First-principles data

Li2Ca2SbBi (P-6m2); SG4; V/N: 25 Å³/atom
CdGe2O5 (C2/c); HSE06; V/N: 11 Å³/atom
GaAlN2 (R3m); TM; V/N: 11 Å³/atom
LaTlSTe (R3m); r2SCAN; V/N: 34 Å³/atom
C-type Lu2Si2O7; rev-vdW-DF2; V/N: 13 Å³/atom [experiment: volume = 12.51 Å³/atom (293 K, diffraction)]
Rb2InGaS4 (P2/m); PBEsol; V/N: 23 Å³/atom
Mn3HgSe2Te2 (P3m1); r2SCAN (remark: not the ground state); V/N: 30 Å³/atom
Zr4ZnSn (I422); PET-OMat-S (machine-learned potential); V/N: 22 Å³/atom
Be2SnGeP4 (I-4); r2SCAN; V/N: 19 Å³/atom
SrCa4CdSe6 (C2/m); r2SCAN; V/N: 26 Å³/atom
Cs4Au2PAs (Amm2); rMS-RPBEl; V/N: 40 Å³/atom
HfZr2SiO8 (I-42m), at a pressure of 10 GPa; PBEsol; V/N: 10 Å³/atom
CaSn4 (I4/mmm); LDA; V/N: 29 Å³/atom
GaPO4 (F-43m); TM; V/N: 19 Å³/atom [experiment: GaPO4 (P3121): volume = 12.74 Å³/atom (293 K, diffraction)]
VCr3B2 (Fmm2); HSE06; V/N: 9 Å³/atom
TiCoPtCu (F-43m); EAM (force field); V/N: 14 Å³/atom
Pt3Se4TeS (Cm); rVV10; V/N: 22 Å³/atom
AuSbO4 (C2/c); r2SCAN; V/N: 16 Å³/atom
BaLaZn2Sn2 (P-3m1); vdW-DF3-opt2; V/N: 28 Å³/atom
Al6GaN3As4 (R3m); SevenNet-l3i5 (machine-learned potential); V/N: 17 Å³/atom
BaSrBi10 (C2/m); vdW-DF3-opt2; V/N: 34 Å³/atom
Ga2MoWO8F2 (P-4m2), +0.8% strain applied along the [100] axis; PBEsol; V/N: 13 Å³/atom
CdIn2SiAs4 (I-42m); PBEsol; V/N: 26 Å³/atom
MgZr2Si (P4/mmm); HSE06; V/N: 19 Å³/atom